Simulation summary

We ran TM on the (11-20) surface of LaInO3 (P63/mmc) (7.6 Å film) and found that its ionization energy is 5.10 eV.
We ran HSE06 on a neutral Te vacancy (site 7 of 9) in a sheet of Hf4ZrSTe9 (30-atom cell) (remark: doubtful) and found that its vacuum work function is 4.62 eV.
We ran LDA on CrP2 (C2/m) and found that its electronic density of states near the Fermi level (within about 0.2 eV) is 0.262 states/eV per atom.
When Zr2Nb2C3 (R-3m) is calculated with OFR2, the electronic density of states near the Fermi level (within about 0.2 eV) is 0.549 states/eV per atom.
We ran rev-vdW-DF2 on GeTeSe (P21/c) and found that its cell volume per atom is 30.1 Å³/atom.
When a neutral Zn vacancy (site 2 of 2) in MgCdZn6O8 (P3m1) (32-atom cell, from the pure elements) is calculated with MACE-MPA-0 (machine-learned potential), the defect formation enthalpy ΔHf is 4.64 eV.
We ran HISS on TaRuCoGa(110) (F-43m, #216) (6.4 Å film) and found that its calculated bandgap energy is 0.00 eV.
When ZrTiPt2Si2(010) (Pmc2_1, #26) (14.9 Å film) is calculated with rev-vdW-DF2, the vacuum work function is 4.14 eV.
We ran EAM (force field) on Co2Pt2Cu(110) (Imm2, #44) (6.4 Å film) and found that its surface energy γ is 2.24 J/m^2.
When a nanosheet of Re2S3Se (P-1, #2) (1 layer) is calculated with MACE-MPA-0+D3(BJ) (machine-learned potential), the cleavage energy is 0.56 J/m^2.
When Pd3Au3Ag (P6_3/m, #176) is calculated with BEEF-vdW, the electronic density of states near the Fermi level (within about 0.4 eV) is 0.656 states/eV per atom.
We ran LDA on SrCa2Zn2Ga2(11-20) (R-3m, #166) (6.7 Å film) (remark: doubtful: it includes the strain energy of another functional's geometry) and found that its surface energy γ is 1.16 J/m^2.
When a neutral vacant Al site (Va(Al)) in VCr2AlB4 (Pmmm, #47) (32-atom cell, from the pure elements) is calculated with optPBE-vdW (remark: doubtful: it includes the strain energy of another functional's geometry), the defect formation enthalpy ΔHf is 2.96 eV.
When CdSe (P4_2/mnm, #136) is calculated with PBEsol, the ΔHf is -0.53 eV atom⁻¹. Experimentally, CdSe (hexagonal, P63mc) has a formation enthalpy of -144.8 kJ/mol, or -0.7504 eV/atom (298 K).
We ran MACE-MPA-0 (machine-learned potential) on PtPd8Sn2(001) (Immm, #71) (17.8 Å film) and found that its surface energy γ is 1.30 J/m^2.
We ran HSE06 on CaZn2GaAl (I-4m2, #119) and found that its calculated bandgap energy is 0.00 eV.
When K2NiF4-type Ba2SnO4(100) (4.2 Å film) is calculated with HSE12, the ionization energy is 5.32 eV.
When VCo3 (P6_3/mmc, #194) is calculated with MACE-MPA-0 (machine-learned potential), the cell volume per atom is 11.0 Å³/atom. Measurements on VCo3 (P6/mmm) find a volume of 11.21 Å³/atom (diffraction).
When AuSb(110) (Fm-3m, #225) (6.0 Å film) is calculated with BEEF-vdW, the electronic density of states near the Fermi level (within about 0.2 eV) is 0.575 states/eV per atom.
We ran r²SCAN+rVV10 on RhIn4 (P4/mmm) and found that its electronic density of states near the Fermi level (within about 0.2 eV) is 0.499 states/eV per atom.
When PdNiIn3(10-10) (P-3m1, #164) (11.5 Å film) is calculated with LDA, the vacuum work function is 4.47 eV.
When substitutional P on the O site (PO) in O1-NiO2 (P-3m1, #164) (1 in 18) is calculated with HSE06+D3(BJ) (remark: doubtful: it includes the strain energy of another functional's geometry), the substitutional energy is -3.16 eV.
We ran HISS on Ti2In2N(10-11) (R-3m, #166) (5.4 Å film) and found that its electronic density of states near the Fermi level (within about 0.2 eV) is 0.660 states/eV per atom.
We ran HSE06 on Si substituting for Sb in RbGaSbH (P3m1) (1 in 9) (remark: doubtful: it includes the strain energy of another functional's geometry) and found that its substitutional energy is 2.21 eV.
When Hf2Rh2Au(100) (P4/mbm, #127) (11.0 Å film) is calculated with optB88-vdW, the vacuum work function is 3.70 eV.
We ran r2SCAN on a neutral vacant In site (VIn) in a sheet of InSb2Te4 (28-atom cell) and found that its electronic density of states near the Fermi level (within about 0.4 eV) is 0.272 states/eV per atom.
We ran PBEsol on a neutral vacant Sr site (VSr) in Sr2OsH6 (Fm-3m, #225) (72-atom cell) and found that its net spin magnetic moment per cell is 2 μB and its highest spin magnetic moment among all atomic sites is 0.192 μB.
We ran BEEF-vdW on a nanosheet of InGa5Te4S2 (Cm, #8) (1 layer) (remark: doubtful) and found that its ionization energy is 5.58 eV.
When Sc2Co2Zn(100) (Immm, #71) (11.8 Å film) is calculated with r2SCAN, the electronic density of states near the Fermi level (within about 0.2 eV) is 0.694 states/eV per atom.
We ran r2SCAN on substitutional Fe on the vanadium site (Fe(V)) in A15 V3Au (Pm-3n, #223) (1 in 24) (remark: doubtful) and found that its substitutional energy is -0.20 eV.
When a neutral Ge-on-Ti antisite defect (GeTi) (14-fold site) in Ti5Ge2Si (Fmmm, #69) (32-atom cell, from the pure elements) is calculated with HSE06 (remark: doubtful: it includes the strain energy of another functional's geometry), the defect formation enthalpy ΔHf is 1.89 eV.
When MoIr5 (C2/m) is calculated with PET-MAD-S 1.6 (machine-learned potential), the cell volume per atom is 14.4 Å³/atom.